First-principles data

moganite (silicon(IV) oxide) (uniaxially strained by +3% along [100]) was studied in BKS (force field), where its volume equals 12.3 Å3/atom. Experiment gives unstrained SiO2 (C2/c) a volume of 12.67 Å³/atom (298 K, diffraction).

Within PBEsol, YCoGa5 (P4/mmm) (+1.5% (001) biaxial strain) is found to have a volume of 16.9 Å3/atom.

Within r2SCAN+rVV10, HRhS2 (Pmn2_1) (+0.8% (010) biaxial strain) is found to have a volume of 15.8 Å3/atom.

Within PBEsol, Na2LaSbTe3S (Pm) is found to have a volume of 30.3 Å3/atom.

LaPtAlO6 (P312) (-3% (10-10) biaxial strain) was studied in BLYP, where its volume equals 13.3 Å3/atom.

Within r2SCAN, Ga4Al3As7 (R3) (at a pressure of 6 GPa) is found to have a volume of 21.3 Å3/atom.

rutile NbO2 (P42/mnm) was studied in MACE-MPA-0 (machine-learned potential), where its volume equals 12.2 Å3/atom. When NbO2 (I41/a) is measured, the volume is 11.72 Å³/atom (diffraction).

MnFe4Pt3Pd4 (Pmmm) was studied in r2SCAN (remark: not the ground state), where its volume equals 14.3 Å3/atom.

Within HSE06, Ti2Ag3 (Cmcm) is found to have a volume of 17.2 Å3/atom.

V2FeGaN (P4/mmm) was studied in PET-OMat-S (machine-learned potential), where its volume equals 11.8 Å3/atom.

Pb2ZnS3 (Immm) was studied in LDA, where its volume equals 21.5 Å3/atom.

Within GFN1-xTB (tight binding), TiPt2SSe5 (P3m1) (+2% (0001) biaxial strain) (remark: doubtful: it relaxed to a cell whose proportions differ from the given one's by over 8%) is found to have a volume of 18.7 Å3/atom.

cobalt monogermanide (F-43m) was studied in r2SCAN, where its volume equals 17.7 Å3/atom.

Within PBEsol, InGa4P2As3 (Imm2) (-1.5% (001) biaxial strain) is found to have a volume of 22.3 Å3/atom.

Within PBEsol, LiScPdGe (P4/nmm) is found to have a volume of 16.3 Å3/atom.

Within PET-MAD-S 1.6 (machine-learned potential), Hf3Zr3CoBi2 (P-62m) (+1% (0001) biaxial strain) is found to have a volume of 22.0 Å3/atom.